Calculated properties

Within HSE12s, ordered Na0.75Li0.25Se [Amm2, orthorhombic] is found to have a volume of 29.5 Å³ per atom. ordered PbS0.25Se0.5Te0.25 [R3m, rhombohedral] (ordered R3m structure with 30% unlike-atom pairs) was studied in r²SCAN, where its volume equals 30.0 Å³ per atom. Within PBEsol, CsNaCd2Sb2 [P-3m1] (-1.5% uniaxial strain along [1-100]) is found to have a volume of 31.3 Å³ per atom. zinc-blende gallium(III) antimonide ((001) in-plane biaxial strain of -2.4%) was studied in PET-OMAD-S (machine-learned potential), where its volume equals 27.8 Å³ per atom. Ga2AsTe [P63/mmc] was studied in MACE-MPA-0 (machine-learned potential), where its volume equals 22.4 Å³ per atom. yttrium hexaboride (YB6) [Pm-3m, cubic] (uniaxial strain ∥ [111]: +1%) was studied in PBEsol, where its volume equals 9.7 Å³ per atom. Rb2GeSe2O8 [R-3m] was studied in SevenNet-l3i5 (machine-learned potential), where its volume equals 16.1 Å³ per atom. Within r²SCAN, HfTi2Se6 [C2/m, monoclinic] is found to have a volume of 24.3 Å³ per atom. Within r²SCAN, V3WCN2 [Imm2] is found to have a volume of 10.0 Å³ per atom. ordered Ta0.5Nb0.5W [Pmmm, orthorhombic] ((001) in-plane biaxial strain of +1.5%) was studied in vdW-DF-cx, where its volume equals 16.8 Å³ per atom. Within PBEsol, TaMoCo5Pt [P1, triclinic] is found to have a volume of 12.0 Å³ per atom. Within PBEsol, Mn5Ga2Pb [I-4m2, tetragonal] (remark: not the ground state) is found to have a volume of 13.8 Å³ per atom. Within r²SCAN, ordered Cd0.75Zn0.25S0.5Te0.5 [P3m1, trigonal] is found to have a volume of 28.3 Å³ per atom. YAsS [Pnma, orthorhombic] was studied in r²SCAN, where its volume equals 20.8 Å³ per atom. Ta2Ir2Al [P4/mbm] was studied in r²SCAN, where its volume equals 16.9 Å³ per atom. Within r²SCAN, Y4AuZn [P4/mmm, tetragonal] ((001) in-plane biaxial strain of -1.2%) is found to have a volume of 26.5 Å³ per atom. MgSc2Ir [P4/mmm, tetragonal] was studied in vdW-DF-C09, where its volume equals 19.9 Å³ per atom. Na6AsPS8 [Pm] (+1% uniaxial strain along [001]) was studied in r²SCAN, where its volume equals 26.3 Å³ per atom. ordered AuBSTe0.5Se0.5 [C2, monoclinic] was studied in PBEsol, where its volume equals 18.3 Å³ per atom. WTiIr2O8 [Cmm2, orthorhombic] ((100) in-plane biaxial strain of +0.5%) was studied in PET-OMat-S (machine-learned potential), where its volume equals 11.3 Å³ per atom. Within optPBE-vdW, ordered In0.4Ga0.6As0.6Sb0.4 [R3m, rhombohedral] (uniaxial strain ∥ [0001]: -0.75%) is found to have a volume of 28.9 Å³ per atom. Within PBEsol, BeAl2SiN4 [I-42m, tetragonal] is found to have a volume of 9.4 Å³ per atom. caesium hexafluoroiridate(IV) (Cs2IrF6) [Fm-3m, cubic] ((111) in-plane biaxial strain of +2%) was studied in CHGNet 0.3.0 (machine-learned potential), where its volume equals 22.1 Å³ per atom. In experiments on unstrained Cs2IrF6 (P-3m1), the volume is 18.78 Å³/atom (296 K, diffraction). Within MEAM (force field), 6H-carborundum [P63mc, hexagonal] (P63mc starting geometry) is found to have a volume of 10.4 Å³ per atom. Experimentally, it has a volume of 10.36 Å³/atom (6-layer polytype, diffraction). Within PBEsol, CaNi2As2 [P4/nmm, tetragonal] ((001) in-plane biaxial strain of -1.5%) is found to have a volume of 15.7 Å³ per atom. Within PBEsol, AgAlGeS4 [C2, monoclinic] (remark: doubtful: it relaxed to a cell whose proportions differ from the given one's by over 8%) is found to have a volume of 21.9 Å³ per atom. Sn2SiSe3S [Cm, monoclinic] (ordered Cm structure with 33% unlike-atom pairs) was studied in r²SCAN, where its volume equals 30.2 Å³ per atom. Ni2SnSb [P-6m2, hexagonal] ((11-20) in-plane biaxial strain of +2.25%) was studied in PET-OMat-S (machine-learned potential), where its volume equals 17.7 Å³ per atom. YAuPb [P63/mmc] was studied in r2SCAN+rVV10, where its volume equals 24.2 Å³ per atom. When YAuPb (F-43m) is measured, the volume is 25.39 Å³/atom (diffraction). CdSnSSe [Pmm2, orthorhombic] was studied in rVV10, where its volume equals 25.5 Å³ per atom. Within r²SCAN, TiAu2Zn [P4/mmm, tetragonal] is found to have a volume of 16.3 Å³ per atom. Ti9O17 [P-1] (-2% biaxial strain in the (010) plane) was studied in r²SCAN, where its volume equals 10.2 Å³ per atom. In the lab, unstrained Ti9O17 (P-1) shows a volume of 10.53 Å³/atom (diffraction).